Sr$_{2}$Zr$_{3}$O$_{8}$ (C2/m, No. 12) by r²SCAN -> volume 15.4 Å³ per atom
tetragonal SrTiO3 (I4/mcm), Mo substituting for Sr, 1 in 8 by GGA-PBEsol (remark: doubtful: the moment doesn't fit the electron count, so bands are partly filled on this k-mesh) -> calculated widest gap near the Fermi level 1.520 eV, calculated gap between filled and empty levels 0.000 eV [experimental value: undoped SrTiO3 (perovskite, I4/mcm): band gap 3.22 eV (single crystal, 8 K, photoluminescence)]
CrRu$_{2}$ (Pnma, No. 62), (010) surface, 6.0 Å thin film by r²SCAN (remark: doubtful) -> surface energy 2.36 J/m²
Ca2MgCu3As4 (P-4m2), Au substituting for Cu (4-fold site), 1 in 12 by r2SCAN+rVV10 (remark: doubtful: it includes the strain energy of another functional's geometry) -> substitution energy -0.14 eV
CrFe$_{2}$Ni$_{5}$ (I4/mmm, No. 139), Fe$_\text{Ni}^{0}$ center (next to 4 Fe and 8 Ni), 32-atom simulation cell by r²SCAN -> density of states within about 0.4 eV of the Fermi level 0.890 states/eV per atom, spin polarisation near the Fermi level -2.40 %, net spin moment of the cell 45.44 μB, largest spin moment on one atom 2.888 μB
Pt$_{4}$Pd$_{5}$Ge$_{4}$ (P-1, No. 2), V$_\text{Ge}^{0}$ center, supercell size: 26 atoms, reference: pure elements by HSE (remark: doubtful: it includes the strain energy of another functional's geometry) -> defect formation energy 2.40 eV
Mg7Sn (I4/mmm), Bi substituting for Sn, 1 in 9 by DFT-LDA -> density of states within about 0.4 eV of the Fermi level 0.395 states/eV per atom
Ir2Si (Pnma), (100) surface, 5.3 Å film by GGA-PBEsol -> surface energy 2.60 J/m²
TiIrZn$_{2}$ (F-43m, No. 216), (110) surface, 8.6 Å thin film by optPBE-vdW (remark: doubtful: the cells may differ in a second way, such as a distortion that only some of them made, so their differences needn't come from the stated change) -> density of states within about 0.2 eV of the Fermi level 0.664 states/eV per atom
Zr$_{2}$IrP (P2$_{1}$/m, No. 11), (010) surface, 3.8 Å thin film by HSE -> work function 3.62 eV
Sn$_{4}$SeTe$_{3}$ (P2/c, No. 13), Sb$_\text{Se}$ center, 1 of 4 replaced by MACE-MPA-0 (machine-learned potential) -> substitution energy 0.91 eV
CuAsO$_{2}$ (P-1, No. 2), two-dimensional structure, 1-layer by rVV10 -> energy of formation -0.83 eV per atom
V$_{2}$Al (I4/mmm, No. 139), Vac$_\text{V}^{0}$ center, Al-rich environment, 27 atoms per supercell by HSE (remark: doubtful: it includes the strain energy of another functional's geometry) -> defect formation energy 1.96 eV
Sr2Cu, (110) film, about 8 Å thick, with Au for the outermost Cu by GGA-PBEsol -> work function 2.63 eV
Au$_{8}$Ag$_{3}$Al$_{2}$ (Cmmm, No. 65), (010) surface, 7.5 Å thin film by DFT-LDA -> density of states within about 0.2 eV of the Fermi level 0.250 states/eV per atom
OsClBr3 (Cc), Nb substituting for Os, 1 in 6 by r2SCAN+rVV10 -> calculated gap between filled and empty levels 0.134 eV
AcIrH6 (R-3m) by GGA-PBEsol -> calculated widest gap near the Fermi level 2.838 eV, calculated gap between filled and empty levels 2.838 eV
In$_{3}$Ga$_{2}$As$_{3}$PSb (Cm, No. 8) by r²SCAN -> density 5.314 g/cm³, mean distance to the nearest neighbour 2.545 Å, lattice constant a 34.88 Å, lattice constant b 4.235 Å, lattice constant c 7.307 Å, β of the conventional cell 94.13 °
Sn$_{2}$Ge$_{3}$SeTe$_{4}$ (R3m, No. 160) by PET-OMAD-S (machine-learned potential) -> shear modulus (Hill average) 22.93 GPa, Young's modulus (Hill average) 57.31 GPa, elastic constant C11 79.52 GPa, elastic constant C12 18.33 GPa, elastic constant C13 28.24 GPa, elastic constant C33 43.94 GPa
Cd$_{4}$HgZnS$_{6}$ (P3m1, No. 156), Hg$_\text{S}^{0}$ center (site 5 of 6), 36-atom simulation cell by r²SCAN (remark: doubtful: the moment doesn't fit the electron count, so bands are partly filled on this k-mesh) -> net spin moment of the cell 1.875 μB, largest spin moment on one atom 0.180 μB
Ni$_{2}$AuIn$_{4}$ (R-3m, No. 166) by PET-OMat-S (machine-learned potential) -> elastic constant C44 31.92 GPa, Poisson's ratio (Hill average) 0.350, longitudinal speed of sound in a polycrystal 3.416 km/s, transverse speed of sound in a polycrystal 1.640 km/s, elastic Debye temperature 201.0 K
Y$_{2}$Cr$_{2}$CSi$_{2}$ (C2/m, No. 12), (100) surface, 8.5 Å thin film by GGA-PBEsol -> surface energy 2.63 J/m²
MgYCuP$_{2}$ (P3m1, No. 156), (11-20) surface, 12.0 Å thin film by HSE -> calculated band gap 1.26 eV
Sc$_{4}$RhAu$_{2}$Ag (R-3m, No. 166), (10-10) surface, 4.1 Å thin film by SevenNet-l3i5 (machine-learned potential) -> surface energy 0.99 J/m²